Computed values

compound & space group & method & result & experimental value \\
\hline
V$_6$NiZn & Pm$\bar{3}$ & DFT-r2SCAN & density 6.86 g/cm³; energy above competing phases 26 meV/atom; cohesive energy 4.35 eV/atom; states at Fermi level 1.34 per eV per atom & - \\
Y$_4$Cu$_2$Cd$_3$ & P2/m & linear response in r2SCAN & electron-phonon coupling λ 0.52 & - \\
BaPO3F & Pnma & DFT-r2SCAN & formation energy -3.12 eV/atom & - \\
InSnS$_2$ & R$\bar{3}$m & DFT-PBEsol & net magnetic moment 0.00 μB/atom & - \\
CsTi$_2$SbO$_6$(001) surface & P2$_1$/m & DFT-r2SCAN & ionization energy 4.44 eV & - \\
SrZnBiH(11$\bar{2}$0) surface & P3m1 & DFT-r2SCAN & surface energy 0.58 J/m2 & - \\
Li$_2$Ca$_2$Cu$_3$Zn$_{12}$ & R$\bar{3}$m & DFT-r2SCAN & density 6.08 g/cm³; energy above competing phases -9 meV/atom; cohesive energy 2.18 eV/atom; states at Fermi level 0.33 per eV per atom & - \\
GaP & - & DFT-HSE06 & highest vibration at Γ, without the longitudinal shift, in HSE06 362 cm⁻¹; strength of the strongest infrared line in HSE06 662 km/mol per formula unit; strength per volume of all the infrared lines in HSE06 16.22 km/mol per Å³; share of the strongest infrared line in the strength of all, in HSE06 100 %; frequency of the strongest infrared line in HSE06 362 cm⁻¹ & highest zone-centre phonon 367.3 cm⁻¹ (zinc blende, 300 K, Raman scattering) \\